First-principles data

| compound | symmetry | system | functional | remark | result | experiment |
|---|---|---|---|---|---|---|
| defect chalcopyrite CdIn₂Te₄ | I4̄, tetragonal | at 4 GPa | DFT (PBEsol) | - | mean atomic volume 30.9 Å³ per atom | CdIn2Te4 (I-4) at ambient pressure: volume = 34.10 Å³/atom (diffraction) |
| sphalerite ZnTe | - | at 6 GPa | r2SCAN meta-GGA | - | calculated min. direct gap 2.297 eV | ZnTe (zinc blende, F-43m) at ambient pressure: band gap = 2.25 eV |
| trigonal SrSnF₆ | P312, trigonal | - | DFT-LDA | doubtful: it includes the strain energy of another functional's geometry | formation energy from the elements -3.27 eV atom⁻¹ | - |
| rhombohedral Mg₂Cd₃S₅ | R3m, rhombohedral | - | r2SCAN meta-GGA | - | cell parameter a 4.097 Å; unit cell dimension c 50.13 Å; D_calc 3.734 g cm⁻³; ⟨dNN⟩ 2.487 Å; minimum first-shell distance around Cd 2.531 Å; longest Cd–neighbour distance in the first coordination sphere 2.547 Å | - |